{"formula": "Zn2SSe", "sg": "P3m1", "case": "+1% biaxial strain in the (0001) plane", "xc": "LDA", "ΔE vs. the undeformed cell [meV per atom]": 1.798, "direction-averaged in-plane stress σ_ip (positive for tension) [GPa]": 1.389}
{"formula": "tetragonal AlCoRuNb", "sg": "P4mm, #99", "xc": "SevenNet-0 (machine-learned potential)", "remark": "doubtful: it relaxed to a cell whose proportions differ from the given one's by over 8%", "lowest ω_opt(Γ) (< 0 if imaginary) [1/cm]": 88.49}
{"formula": "monoclinic PdPtSe₃S", "sg": "P2₁, #4", "case": "-3% [010] uniaxial strain", "xc": "rev-vdW-DF2", "calculated smallest valence-to-conduction band gap at the same k-point [eV]": 0.884}
{"formula": "monoclinic ordered In₀.₇₅Al₀.₂₅P", "sg": "Cm, #8", "xc": "PET-OMat-S (machine-learned potential)", "lowest ω_opt(Γ) (< 0 if imaginary) [1/cm]": 55.17}
{"formula": "hexagonal FeYO₃", "sg": "P6₃/mmc, #194", "case": "under biaxial strain of +3% in the (0001) plane", "xc": "MACE-MPA-0 (machine-learned potential)", "remark": "not the ground state", "cell volume per atom [A^3/atom]": 14, "lab value": "unstrained FeYO3 (Pnma): volume = 11.19 Å³/atom (diffraction)"}
{"formula": "rhombohedral ordered Cd₀.₅Hg₀.₅Te", "sg": "R3m, #160", "xc": "PET-OMat-S (machine-learned potential)", "elastic modulus C44 [GPa]": 11.65, "Poisson's ratio (Voigt–Reuss–Hill average)": 0.321, "polycrystalline longitudinal elastic wave velocity v_l [km s⁻¹]": 2.823, "polycrystalline shear wave velocity [km s⁻¹]": 1.448, "Debye temperature derived from elastic moduli [K]": 145.3}
{"formula": "tetragonal Al₂NiRh", "sg": "P4/mmm, #123", "case": "under biaxial strain of -2.4% in the (001) plane", "xc": "GGA-PBEsol", "remark": "without LO-TO splitting", "maximum zone-center phonon frequency (no LO-TO splitting) [1/cm]": 387}
{"formula": "KLaSn2O6", "sg": "P4/mmm", "case": "+1% biaxial strain in the (001) plane", "xc": "GGA-PBE", "ε_⊥ (normal to the (001) plane) [%]": -0.584}
{"formula": "PdNi3Si6", "sg": "R-3m", "xc": "GGA-PBE", "unit-cell edge length a [Å]": 3.727, "lattice parameter c [Å]": 34.12}
{"formula": "hexagonal Mn₃Sr₂Ba₂F₁₄", "sg": "P-62m, #189", "xc": "r²SCAN", "net magnetization [μB/atom]": 0.2}
{"formula": "GaAl2AsSb2", "sg": "Imm2", "xc": "GW (G0W0@PBE)", "calculated E_g [eV]": 1.2}
{"formula": "rutile GeO2", "sg": "P42/mnm", "xc": "r²SCAN", "calculated E_g [eV]": 2.2, "lab value": "band gap = 4.68 eV (rutile)"}
{"formula": "tetragonal PdLi₂H₄", "sg": "I4/mmm, #139", "case": "under biaxial strain of -1.5% in the (001) plane", "xc": "GGA-PBEsol", "ΔE vs. the undeformed cell [meV per atom]": 1.559, "direction-averaged in-plane stress σ_ip (positive for tension) [GPa]": -1.518}
{"formula": "wurtzite InSb", "case": "under biaxial strain of -2% in the (0001) plane", "xc": "AM05", "calculated E_g [eV]": 0.0, "lab value": "unstrained InSb (zinc blende, F-43m): band gap = 0.24 eV"}
{"formula": "Cu2InGaO4", "sg": "P-6m2", "case": "-0.75% uniaxial strain along [0001]", "xc": "BLYP+D3(BJ)", "calculated smallest valence-to-conduction band gap at the same k-point [eV]": 0.818}
{"formula": "CuBiNb2O6", "sg": "Pmm2", "xc": "GGA-PBEsol", "heat of formation [eV atom⁻¹]": -1.8}